Calculated properties

- MgNiMnF₆ (magnesium nickel manganese fluoride) (P4̄2₁m, no. 113), temperature: 300: r²SCAN+U (remark: without scattering by spins) lattice thermal conductivity along the most conductive direction at 300 K (BTE, r2SCAN+U) 8.38 W m⁻¹ K⁻¹, directionally averaged isotopically pure lattice thermal conductivity κ_lat at 300 K from the Boltzmann transport equation with r²SCAN+U 7.35 W m⁻¹ K⁻¹, κ_ph,a (300 K, r2SCAN+U BTE) 6.78 W m⁻¹ K⁻¹, lattice contribution to the thermal conductivity along b at 300 K (Peierls–Boltzmann equation, r2SCAN with a Hubbard U correction) 6.78 W m⁻¹ K⁻¹, c-axis lattice thermal conductivity at 300 K from the Boltzmann transport equation with r2SCAN+U 8.38 W m⁻¹ K⁻¹
- Hf₂V₂O₉ (hafnium vanadium oxide) (C2/m, no. 12), temperature: 300: r²SCAN+U lattice thermal conductivity along the most conductive direction at 300 K (BTE, r2SCAN+U) 4.72 W m⁻¹ K⁻¹, directionally averaged isotopically pure lattice thermal conductivity κ_lat at 300 K from the Boltzmann transport equation with r²SCAN+U 4.61 W m⁻¹ K⁻¹, 4-phonon to total scattering rate ratio τ_4ph⁻¹/τ_tot⁻¹ for heat-carrying modes (phonon BTE, r2SCAN+U, 300 K) 13.7 %, mean free path at which the normalized cumulative κ_ph reaches 0.5 at 300 K in r²SCAN+U BTE calculations 22.7 nm, κ_ph,a (300 K, r2SCAN+U BTE) 4.67 W m⁻¹ K⁻¹, lattice contribution to the thermal conductivity along b at 300 K (Peierls–Boltzmann equation, r2SCAN with a Hubbard U correction) 4.51 W m⁻¹ K⁻¹
- VO₂(M1) (P2₁/c, no. 14), temperature: 300: r²SCAN+U (remark: without scattering by spins) lattice thermal conductivity along the most conductive direction at 300 K (BTE, r2SCAN+U) 6.00 W m⁻¹ K⁻¹, directionally averaged isotopically pure lattice thermal conductivity κ_lat at 300 K from the Boltzmann transport equation with r²SCAN+U 5.46 W m⁻¹ K⁻¹, κ_ph,a (300 K, r2SCAN+U BTE) 5.92 W m⁻¹ K⁻¹, lattice contribution to the thermal conductivity along b at 300 K (Peierls–Boltzmann equation, r2SCAN with a Hubbard U correction) 5.07 W m⁻¹ K⁻¹, c-axis lattice thermal conductivity at 300 K from the Boltzmann transport equation with r2SCAN+U 5.35 W m⁻¹ K⁻¹ [experimental value: thermal conductivity = 3.5 W/(m K) (polycrystal, 99% dense, 295 K, laser flash)]
- Sm₇ScMo₆O₃₀ (samarium scandium molybdenum oxide) (R3̄, no. 148), temperature: 300: r²SCAN+U lattice thermal conductivity along the most conductive direction at 300 K (BTE, r2SCAN+U) 1.62 W m⁻¹ K⁻¹, directionally averaged isotopically pure lattice thermal conductivity κ_lat at 300 K from the Boltzmann transport equation with r²SCAN+U 1.52 W m⁻¹ K⁻¹, 4-phonon to total scattering rate ratio τ_4ph⁻¹/τ_tot⁻¹ for heat-carrying modes (phonon BTE, r2SCAN+U, 300 K) 20.1 %, mean free path at which the normalized cumulative κ_ph reaches 0.5 at 300 K in r²SCAN+U BTE calculations 9.7 nm, κ_ph,a (300 K, r2SCAN+U BTE) 1.47 W m⁻¹ K⁻¹, lattice contribution to the thermal conductivity along b at 300 K (Peierls–Boltzmann equation, r2SCAN with a Hubbard U correction) 1.47 W m⁻¹ K⁻¹